{"formula": "cubic AlP", "case": "+2.4% biaxial strain in the (001) plane", "xc": "HSE06@PBE", "computed smallest valence-to-conduction band gap at the same k-point [eV]": 3.795, "expt.": "unstrained AlP (zincblende, F-43m): smallest direct gap 3.63 eV (4 K, optical)"}
{"formula": "Ruddlesden-Popper Ba2SnO4", "sg": "No. 139", "case": "+1.6% uniaxial strain along [001]", "xc": "GLLB-SC", "electron band mass [m_e]": 0.45}
{"formula": "rhombohedral PtAu", "sg": "No. 166", "xc": "EAM (force field)", "remark": "without LO-TO splitting", "highest-frequency Γ mode without LO–TO splitting [cm⁻¹]": 144}
{"formula": "cubic ordered Mg0.75Zn0.25S", "sg": "No. 215", "xc": "DFT (PBEsol)", "Voigt–Reuss–Hill shear modulus [GPa]": 20.96, "aggregate Young's modulus Y (VRH) [GPa]": 56.60, "highest Γ-point phonon frequency of the simulation cell [cm⁻¹]": 341.7, "excess enthalpy over a mechanical mixture of F-43m ZnS and F-43m MgS [meV/atom]": 11.06, "ν_VRH": 0.350, "isotropic aggregate V_P [km/s]": 5.970}
{"formula": "nitratine (NaNO3)", "sg": "R-3c", "case": "at 5 GPa", "xc": "DFT (PBEsol)", "lowest optical phonon frequency at Γ (imaginary shown as negative) [cm⁻¹]": 26.94}
{"formula": "tetragonal Li2CP2", "sg": "No. 139", "xc": "WC", "V/N [Å3/atom]": 23.9}
{"formula": "fcc Ir", "sg": "No. 225", "case": "+1.5% biaxial strain in the (001) plane", "xc": "MEAM (force field)", "strain energy [meV/atom]": 12.01, "average of the two in-plane principal stresses (tension taken as positive) [GPa]": 8.810}
{"formula": "TaV2 Laves phase", "sg": "No. 227", "xc": "DFT (r2SCAN)", "density of states N(E) averaged over approximately E_F ± 0.2 eV [states/eV per atom]": 1.301, "Voigt–Reuss–Hill shear modulus [GPa]": 33.63, "aggregate Young's modulus Y (VRH) [GPa]": 95.71, "single-crystal elastic constant C11 [GPa]": 266.1, "single-crystal elastic constant C12 [GPa]": 176.5, "single-crystal elastic constant C44 [GPa]": 27.72, "expt.": "shear modulus 47.8 GPa (10 K, resonant ultrasound spectroscopy); TaV2 (alloy, Im-3m): Young's modulus 143.8 GPa (295 K, resonant ultrasound spectroscopy)"}
{"formula": "antiperovskite Ni3CdN", "case": "+3% biaxial strain in the (001) plane", "xc": "DFT (PBEsol)", "density of states N(E) averaged over approximately E_F ± 0.2 eV [states/eV per atom]": 0.682, "polarization-averaged intraband plasma energy [eV]": 3.275, "bare in-plane plasma frequency ω_p,ab [eV]": 3.154, "c-axis unscreened plasma energy [eV]": 3.505, "ρ × λ (directional average) [10⁻¹⁶ Ω m²]": 14.29, "basal-plane resistivity scaling figure of merit (ρ_0λ) [10⁻¹⁶ Ω m²]": 15.89}
{"formula": "tetragonal ordered Cd0.5Zn0.5O", "sg": "No. 141", "case": "on the lattice of MgZnO2", "xc": "DFT-LDA", "computed smallest valence-to-conduction band gap at the same k-point [eV]": 2.642}
{"formula": "trigonal CaMg2As2", "sg": "No. 164", "xc": "DFT (PBEsol)", "B_0 [GPa]": 53}
{"formula": "LuPd2Sn", "sg": "Fm-3m", "xc": "optB88-vdW", "B_0 [GPa]": 117}